Calculated properties

Ge2HoLiTe4 in Pbam; r2SCAN+rVV10; bulk modulus 34 GPa
Mg3Nb2O8 in Cmce; r2SCAN meta-GGA; bulk modulus 110 GPa
Al6Co8LuY9 in Pm; r2SCAN meta-GGA; bulk modulus 71 GPa
ZnIn2S4 in P21/m; r2SCAN+rVV10; bulk modulus 47 GPa
HgMo2Se4 in P-3m1; r2SCAN meta-GGA; bulk modulus 34 GPa
Fe14Si4Te5 in Cmmm; r2SCAN meta-GGA; bulk modulus 77 GPa
Al2LiN6TaW2 in C2221; r2SCAN meta-GGA; bulk modulus 301 GPa
C2Mo2NbO2 in P-3m1; r2SCAN meta-GGA; bulk modulus 102 GPa
C5N15Si4Zr16 in P3m1; r2SCAN meta-GGA; bulk modulus 247 GPa
AgLaPd5S8Th in Pmmm; r2SCAN meta-GGA; bulk modulus 103 GPa
CuSSc2 in Cmcm; r2SCAN+rVV10; bulk modulus 102 GPa
F2O5Zn6 in I-4m2; r2SCAN meta-GGA; bulk modulus 80 GPa
calcium metavanadate (CaV2O6) in C2/m; r2SCAN+rVV10; bulk modulus 38 GPa [measured: bulk modulus 49.1 GPa (powder, high-pressure synchrotron X-ray diffraction)]
Ba2GeSr2Te2 in I-4; r2SCAN+rVV10; bulk modulus 31 GPa
AlFeSi in I4mm; r2SCAN meta-GGA; bulk modulus 164 GPa
BaAl2As2 in P63/mmc; r2SCAN+rVV10; bulk modulus 59 GPa